GeBi2Se2Te2 [R-3m], at p = 6 GPa | DFT (PBEsol) (remark: doubtful) | density of states within about 0.2 eV of the Fermi level 0.389 states/eV per atom
ThSeF2 [Pmmn], in the ThSF2 lattice | HSE06 hybrid DFT | calculated band gap 3.54 eV
rock-salt CdO, (001) biaxial strain, ε = +2% | vdW-DF3-opt2 | volume 13.6 Å³ per atom; vs observed: unstrained CdO (Fm-3m): volume 12.94 Å³/atom (diffraction)
Ba4Mg4AlGa3 [I4mm], -1.5% uniaxial strain along [110] | PET-OMat-S (machine-learned potential) | energy relative to the unstrained cell 0.871 meV/atom | uniaxial stress, positive in tension -0.585 GPa
CdNi4Y [F-43m] | PET-OMat-S (machine-learned potential) | shear modulus (Hill average) 62.50 GPa | Young's modulus (Hill average) 161.7 GPa | elastic constant C11 197.1 GPa | elastic constant C12 97.67 GPa | elastic constant C44 72.82 GPa | Poisson's ratio (Hill average) 0.294
Pd7Ge [Fm-3m] | AM05 | density of states within about 0.2 eV of the Fermi level 1.271 states/eV per atom | shear modulus (Hill average) 54.94 GPa | Young's modulus (Hill average) 151.3 GPa | elastic constant C11 242.8 GPa | elastic constant C12 187.2 GPa | elastic constant C44 86.42 GPa
Cr2W4NbZrN4 [I4mm], [001] axis strained uniaxially by -1.2% | r2SCAN meta-GGA | lattice constant a 4.324 Å | lattice constant c 15.00 Å | density 12.78 g/cm³ | mean distance to the nearest neighbour 2.111 Å | shortest distance from Cr to its first shell of neighbours 1.928 Å | longest distance from Cr to its first shell of neighbours 1.969 Å
Hf3SSe3Te2 [Cm], (100) biaxial strain, ε = -1.6% | DFT-LDA | calculated band gap 0.00 eV
GeSSe, two-dimensional crystal, in the SnSSe lattice | r2SCAN meta-GGA (remark: doubtful) | electron affinity 6.24 eV
CeCs2Cl6 [P-3m1] | HSE06 hybrid DFT | volume 34.4 Å³ per atom; vs observed: volume 32.48 Å³/atom (diffraction)
MgZrPd2 [Fm-3m] | LAK | formation energy -0.61 eV per atom
InCa2 [Cmcm] | r2SCAN meta-GGA (remark: doubtful: the cell's symmetry or starting geometry may have kept it from a lower structure) | longest distance from In to its first shell of neighbours 3.856 Å
MoZr2Ge2 [P4/mbm] | PBEsol+DMFT | calculated band gap 0.00 eV
Sb2RuFeO6 [Cm], [100] axis strained uniaxially by -3% | r2SCAN meta-GGA | lattice constant a 5.630 Å | lattice constant b 5.738 Å | lattice constant c 8.173 Å | density 6.248 g/cm³ | mean distance to the nearest neighbour 1.984 Å | shortest distance from Ru to its first shell of neighbours 2.011 Å
MnFeCo2Ni [Fmm2], +2.4% biaxial strain in the (001) plane, other dimensions held | DFT (PBEsol) | mean distance to the nearest neighbour 2.420 Å | shortest distance from Co to its first shell of neighbours 2.415 Å | longest distance from Co to its first shell of neighbours 2.450 Å
SnGeS3, two-dimensional crystal, ε_biax = +3% in plane | BLYP | electron affinity 3.77 eV